Computed values

Hg2Sb4O5Br4 in C2, #5 was studied in hybrid DFT (HSE06), where its computed least direct gap equals 3.15 eV.
Within DFT (PBEsol), Zr2InC MAX phase in P63/mmc is found to have a formation energy of -0.78 eV per atom.
La3ZrSb5 in P63/mcm, #193 was studied in r2SCAN+rVV10, where its magnetic moment equals 0.00 μB per atom.
TlNbO4 in P2/c, #13 was studied in DFT (r2SCAN), where its density equals 7.79 g/cm³, its energy above competing phases equals -28 meV/atom and its cohesive energy equals 5.35 eV/atom.
KCu8Se8 in Cmmm, #65 (wavelength: 633, thickness: 10) was studied in r2SCAN, for the best-conducting or the mean polarisation, where its energy of the lowest plasmon for the best-conducting or the mean polarisation equals 2.00 eV.
Within DFT (r2SCAN), BaAgCu3S3 in Cmcm, #63 is found to have a density of 5.83 g/cm³, an energy above competing phases of 82 meV/atom and a cohesive energy of 3.89 eV/atom.
Within DFT (r2SCAN), Li2ThMoN4 in I-42m, #121 is found to have a magnetic moment of 0.00 μB per atom.
Within the Bethe-Salpeter equation (on r2SCAN's bands), Ba3TiS5 in I4/mcm is found to have a binding energy of the lowest singlet exciton by the Bethe-Salpeter equation of 0.243 eV and a separation of the lowest singlet from the first that isn't dark of 175 meV.
Within DFT (PBEsol), MgNH in P4/nmm, #129 is found to have a change of the gap with temperature near 300 K at a fixed lattice of -0.712 meV/K, an electronic permittivity in PBEsol of 3.7, a static permittivity in PBEsol of 6.6 and a mean energy of the polar phonons in PBEsol of 80 meV.
BaRhN in P4/mmm, #123 was studied in PBE+D3, where its computed band gap equals 0.00 eV.
PbCN2 in C2/m, #12 was studied in DFT (r2SCAN), where its electron effective mass equals 0.58 electron masses.
Zr3Cu4Si2 in P-62m, #189 was studied in DFT (r2SCAN), where its formation energy equals -0.56 eV per atom.
Mg2AuGa in Fm-3m, #225 was studied in r2SCAN, from the optical spectrum, where its plasma energy of the free electrons equals 8.85 eV.
Within r2SCAN+rVV10, Mg3Si2Te6 in P-31c is found to have a magnetic moment of 0.00 μB per atom.
Li2MgSi in F-43m, #216 was studied in the Wannier-Mott model (on r2SCAN's masses and permittivity), where its radius of the exciton by the Wannier-Mott model equals 22.5 Å and its binding energy of the exciton by the Wannier-Mott model equals 0.022 eV.
Within Boltzmann equation in r2SCAN, Mg4HgO5 in R-3m, #166 (temperature: 300) is found to have a mean lattice thermal conductivity at 300 K by the Boltzmann equation in r2SCAN of 16.09 W/(m K), a lattice thermal conductivity in r2SCAN at 300 K in the worst direction of 6.76 W/(m K), a ratio of the lattice thermal conductivity in r2SCAN at 300 K in the best direction to that in the worst of 3.1, a mean width of the phonons, as a share of their frequency, in r2SCAN at 300 K of 1.1 % and a share of the lattice thermal conductivity that is tunnelling between modes at 300 K by the Boltzmann equation in r2SCAN of 3 %.
YbAg5 in P6/mmm was studied in DFT (r2SCAN), where its formation energy equals -0.14 eV per atom.
Pb2(BO3)I in P321, #150 was studied in r2SCAN, static, by perturbation theory, where its powder-averaged static d equals 3.09 pm/V and its largest static d for like polarisations equals 4.48 pm/V.
Within r2SCAN+rVV10, LaAl2Si2 in P-3m1 is found to have a density of 3.82 g/cm³, an energy above competing phases of -2 meV/atom, a cohesive energy of 4.73 eV/atom and a states at Fermi level of 0.36 per eV per atom.
Ba2PbBrCl5 in Cm, #8 was studied in DFT (r2SCAN), where its volume equals 32.6 Å³ per atom.
Within PBEsol with the coupling to phonons, LiCePd2P2 in P-3m1, #164 is found to have a Sommerfeld coefficient γ of 19.46 mJ/(mol K²).
LiMgPtAl in F-43m, #216 was studied in DFT (r2SCAN), where its volume equals 14.9 Å³ per atom.
In the lab, In2Si2O7 (C2/m) shows a volume of 11.89 Å³/atom (300 K, diffraction). Within r2SCAN+rVV10, In2Si2O7 in C2/m, #12 is found to have a volume of 11.9 Å³ per atom.
Within r2SCAN+rVV10, AgSbI4 in Imma, #74 is found to have a density of 5.52 g/cm³, an energy above competing phases of 20 meV/atom and a cohesive energy of 2.28 eV/atom.